crystal, space group, case, method, remark, volume [Å³ per atom], lab value
O, P42/mnm, -, r2SCAN+D3(BJ), doubtful: two programs disagree under rVV10, 18.0, -
YMn3Ga9, C2/m, +1.5% uniaxial strain along [001], r2SCAN meta-GGA, doubtful, 16.2, -
Bi3SbSe2Te4, Pm, +1% biaxial strain parallel to (010), HSE06+D3, -, 32.6, -
Ag2AlBSe4, I-4, -, DFT (PBEsol), -, 21.3, -
germanium monosulfide (GeS), P21/m, -, rev-vdW-DF2, -, 21.3, GeS (Pnma): volume = 20.48 Å³/atom (diffraction)
ZnCdP8, P-1, -, DFT (PBEsol), -, 18.9, -
Cr3Mo3Si2, R-3, "ε_[1-100] = -1%, uniaxial", CHGNet 0.3.0 (machine-learned potential), -, 13.4, -
HgMg2S3, P3m1, -, vdW-DF, -, 25.2, -
Be4FeSi, F-43m, -, B1WC, -, 8.0, -
Sm2Ir3PdSi4, P-4m2, -, DFT (PBEsol), -, 16.9, -
Cs2FeBrF6, I4/mmm, "ε_[110] = +2.4%, uniaxial", LDA+U, -, 18.6, -
BeAg2GeS4, I-42m, -, r2SCAN meta-GGA, -, 19.7, -